compound  space group  system  lab value  functional  remark  result
CoPtNi2Ge2  P4mm, No. 99  at the lattice parameters of PdPtNi2Ge2  -  PBEsol+DMFT  -  calculated band gap 0.00 eV
PtFe  R-3m, No. 166  -  PtFe (P4/mmm): saturation moment per atom = 1.7 μB (magnetization)  DFT-r2SCAN  -  net magnetization 1.70 μB per atom
CaGeBr6  Fm-3m, No. 225  -  -  SOGGA  -  mean atomic volume 37.6 Å3/atom
V2TiTa2C5  R3m, No. 160  -  -  DFT-PBEsol  doubtful  density of states within about 0.2 eV of the Fermi energy 0.337 states/eV per atom
Cd4ScAlO7  P63/mmc  -  -  DFT (LDA)  doubtful: it includes the strain energy of another functional's geometry  ΔHf -2.04 eV per atom
SrPb2SnTe4  P4/mmm  -  -  PET-OMat-S (machine-learned potential)  -  minimum optical phonon frequency ω_min at the Γ point (imaginary modes negative) -43.54 cm⁻¹
SnMo3SSe7  Pm  -  -  r2SCAN+D3(BJ)  -  density ρ 6.348 g/cc; average nearest-neighbor distance 2.525 Å; unit-cell edge length a 6.074 Å; b lattice parameter 3.350 Å; unit-cell edge length c 12.75 Å; angle between the a and c axes of the conventional cell 90.00 deg
NaAuTe2  C2/m, No. 12  under biaxial strain of -1% in the (001) plane  -  DFT-HSE06  -  calculated band gap 0.00 eV
β-HgS  F-43m  -0.75% biaxial strain in the (001) plane  unstrained HgS (F-43m): volume = 25.05 Å³/atom (diffraction)  MACE-MPA-0 (machine-learned potential)  -  mean atomic volume 27.0 Å3/atom
C2H7N3O2  P-1, No. 2  -  -  rVV10  doubtful  hole effective mass (harmonic mean over directions) 3.929 mₑ
Bi2Se3  P21/m, No. 11  -  -  optPBE-vdW  -  median photon energy hν for optical transitions 2.729 eV
KRuF6  R-3, No. 148  -  -  DFT-HSE06  -  hole effective mass (harmonic mean over directions) 4.762 mₑ; maximum site-projected spin moment 2.281 μB; median photon energy hν for optical transitions 10.60 eV